crystal & symmetry & case & lab value & theory & remark & result \\
\hline
Ge2Sb2S5 & Cm & +2% biaxial strain in the (001) plane & - & DFT (r2SCAN) & - & volume 24.7 Å³/atom \\
δ-HfN & - & - & - & SevenNet-l3i5 (machine-learned potential) & without LO-TO splitting & highest zone-center phonon 439 cm-1 \\
LiBiTi2O6 & R3 & (0001) in-plane biaxial strain of +1.5% & - & DFT-PBE & - & electron effective mass 0.87 m_e \\
Ga3AlPAs3 & Amm2 & - & - & DFT-PBE & - & electron effective mass 0.05 m_e \\
CoNiMo2O8 & C2/m & - & - & PBE+U & - & largest spin moment on one atom 2.720 μB \\
NbMoN2 & P-6m2 & (0001) in-plane biaxial strain of -1% & - & DFT-PBEsol & - & density of states within about 0.2 eV of the Fermi level 0.447 states/eV per atom; mean Fermi velocity 4.003 10⁵ m/s; energy relative to the unstrained cell 4.636 meV/atom; mean in-plane stress, positive in tension -7.069 GPa \\
ScRh6AsP3 & P-6 & - & - & DFT-PBE & - & lattice constant a 7.096 Å; lattice constant c 3.711 Å; density 8.517 g/cm³; mean distance to the nearest neighbour 2.349 Å \\
GaAlAs2 & R3m & (0001) in-plane biaxial strain of -1.6% & - & DFT-PBEsol & doubtful & static dielectric constant 13.3 \\
WTiSi2 & Pmm2 & (001) in-plane biaxial strain of -1% & - & DFT (r2SCAN) & - & calculated band gap 0.00 eV \\
V & Im-3m & - & bulk modulus 161.9 GPa (298 K) & MACE-MPA-0 (machine-learned potential) & - & bulk modulus 185 GPa \\
Ga2PAs & Pmn21 & - & - & PET-OMat-S+D3(BJ) (machine-learned potential) & - & formation energy -0.34 eV/atom \\
NaIrSi3 & I4mm & - & - & DFT (LDA) & - & density of states within about 0.2 eV of the Fermi level 0.362 states/eV per atom \\
PdCu5Sn2 & Pmm2 & - & - & PET-OMat-S (machine-learned potential) & - & lowest optical phonon at the zone centre (negative if imaginary) 73.37 cm⁻¹ \\
PdCuIn & P3m1 & - & - & optB88-vdW & - & density of states within about 0.2 eV of the Fermi level 0.372 states/eV per atom; mean Fermi velocity 8.151 10⁵ m/s \\
YScN2 & C2/m & - & - & PET-OMAD-S (machine-learned potential) & without LO-TO splitting & highest zone-center phonon 619 cm-1 \\
PbMg2I6 & R3m & -1.6% uniaxial strain along [0001] & - & PBE+D3(BJ) & - & mean transverse strain 0.255 % \\
Au5Cu3Sn8 & P2/m & uniaxial strain ∥ [001]: -1% & - & DFT-PBEsol & - & density of states within about 0.4 eV of the Fermi level 0.349 states/eV per atom; energy relative to the unstrained cell 1.025 meV/atom; uniaxial stress, positive in tension -1.523 GPa \\
2H-AgAlO2 & - & (0001) biaxial strain, ε∥ = +4.5%, ε⊥ = 0 & - & GW (G₀W₀@PBEsol) & - & calculated smallest direct gap 4.033 eV \\
GaAlSb2 & R3m & (0001) in-plane biaxial strain of -2% & - & PET-OMAD-S+D3(BJ) (machine-learned potential) & - & energy relative to the unstrained cell 8.345 meV/atom; mean in-plane stress, positive in tension -2.425 GPa \\
GeSi3O8 & Cmmm & (001) in-plane biaxial strain of -1.5% & - & GLLB-SC & - & hole mass (harmonic mean over directions) 1.581 m_e \\
WMoN2 & Pmm2 & uniaxial strain ∥ [010]: -0.75% & - & DFT (r2SCAN) & without LO-TO splitting & highest zone-center phonon 584 cm-1 \\
WMo3N4 & P-3m1 & - & - & DFT (r2SCAN) & - & formation energy -0.47 eV/atom \\
SiO2 & P6522 & uniaxial strain ∥ [0001]: +0.75% & unstrained SiO2 (P42/mnm): optical gap 8.75 eV (single crystal, 290 K, optical absorption threshold) & hybrid DFT (HSE06) & - & calculated smallest direct gap 7.509 eV \\
Pb2SSe & P4/mmm & - & - & DFT (LDA) & - & formation energy -0.55 eV/atom \\